{"compound": "K2Th2PuTe6", "space_group": "C2/m", "method": "r²SCAN+rVV10", "unsigned quadrupole coupling constant (QCC) of Th [MHz]": 131, "max. NQR freq. (Th) [MHz]": 39.0}
{"compound": "fcc elemental lead", "method": "r2SCAN meta-GGA", "atomic volume [Å³/atom]": 31, "experiment": "volume 30.33 Å³/atom (diffraction)"}
{"compound": "SrPd3Au9", "space_group": "C2/m", "method": "r2SCAN meta-GGA", "Fermi-level density of states [per eV per atom]": 0.33}
{"compound": "YbC2", "space_group": "I4/mmm", "method": "r2SCAN meta-GGA", "μ_Yb [μ_B]": 0.28}
{"compound": "orthorhombic SrSbAs", "space_group": "Cmm2", "method": "r²SCAN+rVV10", "number of electrons in occupied 4p states per As atom": 3.9, "centre of gravity of the occupied As 4p states with respect to the Fermi energy [eV]": -2.88}
{"compound": "trigonal K1.5Na0.5SeO4", "method": "HSE06 hybrid DFT", "calculated band gap [eV]": 6.0}
{"compound": "hexagonal Au2Ga2Sb", "space_group": "P63/mmc", "method": "r2SCAN meta-GGA", "density of states at the Fermi level with spin-orbit coupling [per eV per atom]": 0.34}
{"compound": "tetragonal Hf2Ru5SiB2", "space_group": "P4/mbm", "method": "r2SCAN meta-GGA", "calculated band gap [eV]": 0.0}
{"compound": "tetragonal Sc4FeCo", "space_group": "P4/mmm", "method": "r2SCAN meta-GGA", "average Bader volume of Sc [Å³]": 14.8, "average Bader volume of Fe [Å³]": 28.7, "average Bader volume of Co [Å³]": 28.5}
{"compound": "Ca4P6N12S", "space_group": "I-43m", "method": "r2SCAN meta-GGA", "number of electrons in occupied 3p states per P atom": 1.4, "normalized first moment of the occupied P 3p projected density of states about the VBM [eV]": -7.01, "number of electrons in occupied 2p states per N atom": 4.5, "normalized first moment of the occupied N 2p projected density of states about the VBM [eV]": -3.24, "number of electrons in occupied 3p states per S atom": 5.4, "normalized first moment of the occupied S 3p projected density of states about the VBM [eV]": -0.81}
{"compound": "tetragonal Mg2AgBi", "space_group": "P4/mmm", "method": "r2SCAN meta-GGA", "interband ε_2 at 0.5 eV": 95, "interband ε_2 at 0.75 eV": 86, "interband ε_2 at 1 eV": 36, "interband ε_2 at 1.25 eV": 19, "interband ε_2 at 1.5 eV": 20, "interband ε_2 at 2 eV": 16}
{"compound": "TlMnCl3", "space_group": "Pnma", "method": "r²SCAN+U+rVV10", "normalized first moment of the occupied Cl 3p projected density of states about the VBM [eV]": -2.48}
{"compound": "TlPa2Cl8", "space_group": "P-1", "method": "r²SCAN+rVV10", "enthalpy of formation [eV atom⁻¹]": -2.1}
{"compound": "cubic Na3SbO3", "space_group": "I-43m", "method": "HSE06 hybrid DFT", "calculated band gap [eV]": 4.1}
{"compound": "tetragonal NaLaRhH5", "space_group": "P4/nmm", "method": "r2SCAN meta-GGA", "nearest-neighbour bond length d(Rh–H) [Å]": 1.67, "nearest-neighbour bond length d(La–H) [Å]": 2.58, "nearest-neighbour bond length d(Na–H) [Å]": 2.62}
{"compound": "orthorhombic Ag3UCl8", "space_group": "C222", "method": "HSE06 hybrid DFT", "max abs(m) in U atomic spheres [μ_B]": 1.06}